Simulation summary

Formula  Symmetry  Case  Theory  Remark  Result  experimental value
zinc-blende GaP  F-43m  (110) surface, 17.3 Å film  HSE06@PBE  -  theoretical Eg (direct) 2.399 eV  bulk GaP (F-43m): smallest direct gap = 2.78 eV (298 K, at zone centre)
MoW3S7Se  P3m1, trigonal  Sb incorporated on the S sublattice (Sb_S) (site 3 of 7), 4.76% Sb substitution  PBE+D3(BJ)  doubtful  M_tot per cell 0.219 μ_B; largest local spin magnetic moment μ_spin 0.035 μ_B  -
IrLaSi3(100) slab  I4mm, tetragonal  film 6.4 angstroms in thickness  DFT (PBEsol)  -  average distance from each atom to its closest neighbor 2.514 Å; slab thickness between the outermost nuclei 4.374 Å; minimum interatomic distance 2.309 Å  -
tungsten(IV) oxide  P2_1/c, monoclinic  -  DFT (PBE)  -  V/N 10.3 Å^3/atom  volume = 11.09 Å³/atom (diffraction)